Crystal	Space group	Case	expt.	Functional	Remark	Result
tetragonal VBSbO	P4/nmm, tetragonal	-	-	PBEsol+DMFT	-	largest lasting moment of a d shell in the paramagnet 2.748 μB; largest instantaneous moment of a d shell 2.875 μB
tetragonal BaMgCu	P4/nmm, tetragonal	+2% (001) biaxial strain, out-of-plane dimension fixed	-	DFT-r2SCAN	doubtful	energy relative to the unstrained cell 3.329 meV/atom
orthorhombic YZn₂In	Cmcm, orthorhombic	using the YZn₂Al cell parameters	-	DFT (LDA)	-	theoretical band gap 0.00 eV
monoclinic In₂HfBr₂I₄	C2/m, monoclinic	(100) biaxial strain, ε = -3%	-	DFT-HSE06	-	volume 38.8 Å³/atom
Ba4Zn3Al	Pmm2	+2.25% shear strain between [100] and [001]	-	DFT-r2SCAN	-	mean distance to the nearest neighbour 2.951 Å; shortest distance from Zn to its first shell of neighbours 2.480 Å; longest distance from Zn to its first shell of neighbours 2.501 Å
D022 VPt3	I4/mmm	no spin	VPt3 (I4/mmm): volume = 14.58 Å³/atom (diffraction)	DFT-PBEsol	-	volume 14.4 Å³/atom
orthorhombic Na₃PO₄	Pnma, orthorhombic	-	-	MACE-MPA-0 (machine-learned potential)	-	volume 14.2 Å³/atom
orthorhombic Co₃Pd₅	Pmm2, orthorhombic	-	-	EAM (force field)	-	volume 13.6 Å³/atom
hexagonal ordered TiSe₁.₅Te₀.₅	P6̄m2, hexagonal	-	-	r2SCAN+D3(BJ)	-	density of states within about 0.4 eV of the Fermi level 0.544 states/eV per atom
rock-salt BaS	-	(111) biaxial strain, ε = +1.6%	unstrained BaS (Fm-3m): volume = 32.58 Å³/atom (diffraction)	MACE-MPA-0 (machine-learned potential)	-	volume 34.4 Å³/atom
tetragonal CsKNa₂Mg₄As₄	I4mm, tetragonal	-	-	DFT-PBEsol	-	formation energy -0.62 eV/atom
monoclinic Ru₂O₃	C2/m, monoclinic	-	-	DFT-PBEsol	-	volume 10.6 Å³/atom
tetragonal UPd₅Al₂	I4/mmm, tetragonal	(110) biaxial strain, ε = +2.25%	-	DFT-HSE06	doubtful: the result may have an error that comes from the set-up or the analysis	largest spin moment on one atom 1.916 μB
trigonal ZrMo₂S₈	P3̄m1, trigonal	-	-	HSE06+D3(BJ)	-	theoretical band gap 1.07 eV
rhombohedral Mg₂Cu₃SbO₆	R3̄c, rhombohedral	-	-	DFT-HSE06	-	theoretical smallest direct gap 2.501 eV
triclinic CH₆N₃O₄Re	P1̄, triclinic	external pressure of 4 GPa	-	rVV10	-	onset of strong absorption (10 per μm) 3.938 eV; reflectance at 589 nm 13.66 %; refractive index at 589 nm 2.173; extinction coefficient at 589 nm 0.000; refractive index at 193 nm 1.972; extinction coefficient at 193 nm 1.081
YGaI2Cl2	P-1	-1% biaxial strain in the (001) plane	-	DD-r2SCANH	-	theoretical smallest direct gap 3.335 eV
tetragonal CsLaSn₂O₆	P4/mmm, tetragonal	-	-	rSCAN	-	electron effective mass 0.21 m_e
monoclinic AcLaTl₂Te₃Se	C2/m, monoclinic	(001) biaxial strain, ε = +1%	-	DFT-HSE06	-	volume 38.7 Å³/atom
monoclinic Ba₂Mg₄NiPt	Pm, monoclinic	-	-	DFT-HSE06	-	theoretical band gap 0.00 eV
orthorhombic ordered ScAs₀.₅Sb₀.₅	Imma, orthorhombic	-	-	SevenNet-l3i5 (machine-learned potential)	-	formation energy -1.12 eV/atom
trigonal In₆P₄AsSb	P3m1, trigonal	-	-	DFT-PBEsol	-	volume 27.3 Å³/atom
keatite (SiO2)	P43212	-	volume = 13.34 Å³/atom (diffraction)	PET-OMat-S (machine-learned potential)	-	volume 14.5 Å³/atom
tetragonal Mg₂GdAg	I4/mmm, tetragonal	-	-	WC	-	density of states within about 0.4 eV of the Fermi level 1.183 states/eV per atom; largest spin moment on one atom 7.136 μB
cubic BaMoSe₃	Pm3̄m, cubic	-	-	DFT-PBEsol	-	theoretical band gap 0.00 eV
tetragonal ScPt₂Zn	P4/mmm, tetragonal	-	-	vdW-DF-cx	doubtful	mean Fermi velocity 7.410 10⁵ m/s
monoclinic Pt₃Ag₇	C2/m, monoclinic	(001) biaxial strain, ε = +0.75%	-	DFT-PBEsol	-	volume 16.1 Å³/atom
Mg2ZnBN3	I4/mmm	-	-	DFT-PBEsol	-	volume 10.5 Å³/atom
C2H6Mg	P21/c	-	-	rVV10	-	volume 8.5 Å³/atom
rhombohedral Ti₃NbCu₃	R3m, rhombohedral	-	-	SevenNet-0 (machine-learned potential)	-	formation energy 0.03 eV/atom
orthorhombic La₄RhCu₃	Pmm2, orthorhombic	-	-	PBEsol+DMFT	-	largest lasting moment of a d shell in the paramagnet 0.027 μB; largest instantaneous moment of a d shell 1.181 μB; mass enhancement of the quasiparticles 1.007
monoclinic PbHgS₂	C2/m, monoclinic	-	-	DFT-r2SCAN	-	density of states within about 0.2 eV of the Fermi level 0.042 states/eV per atom